Task: estimate the GW (G0W0@PBEsol) result for Na2AuSb (space group #63).
Answer: calculated band gap 0.5 eV

As measured, Rb2PdC2 (P-3m1) has an optical gap of 2.77 eV (at the absorption edge's inflection point, at an unstated temperature, by diffuse reflectance, on a powder).
Task: estimate the LDA result for Rb2PdC2 (space group #164).
Answer: calculated band gap 1.5 eV

Task: estimate the HSE06@PBE result for YGaO3 (space group #155).
Answer: calculated band gap 4.9 eV

Experiment gives bulk SiO2 (α-quartz, P3121) a band gap of 8.9 eV.
Q: What does PBE0@PBE give for a (100)-oriented surface of SiO2 (silica) (space group #4) (13.1 Å film)?
A: The calculated band gap is 4.2 eV.

Q: What does LDA give for an atomically thin sheet of Ta2S5 (space group #12) (1 layer)?
A: The calculated band gap is 0.2 eV.

Task: estimate the LAK result for Al8Sb7As (space group Fmm2).
Answer: calculated band gap 1.6 eV

In experiments on GaSe (R3m), the band gap is 2.3 eV (film, doped, 3 layers, 77 K, Scanning tunnelling spectroscopy).
Task: estimate the PBEsol+D3(BJ) result for an atomically thin sheet of γ-gallium selenide (1 layer).
Answer: calculated band gap 2.3 eV

Task: estimate the PBE result for the (100) surface of NbRuAl2 (space group I-4m2) (5.9 Å film).
Answer: calculated band gap 0.0 eV

In experiments on bulk PtSi (B31, Pnma), the band gap is 0 eV (a metal, no gap).
Task: estimate the optB88-vdW result for a (001)-oriented surface of orthorhombic platinum silicide (space group #62) (8.9 Å film).
Answer: calculated band gap 0.0 eV

When bulk CsMgCl3 (P63/mmc) is measured, the band gap is 8.5 eV.
Task: estimate the PBE0@PBE result for a (10-10)-oriented surface of CsMgCl3 (cesium magnesium chloride) (space group #194) (6.2 Å film).
Answer: calculated band gap 7.1 eV

Measurements on LiGaO2 (orthorhombic, Pna21) find a band gap of 5.6 eV.
Q: What does HSE06 give for LiGaO2 (lithium gallate) (space group #141)?
A: The calculated band gap is 5.2 eV.

Task: estimate the LDA result for an atomically thin sheet of MnPTe3.
Answer: calculated band gap 0.0 eV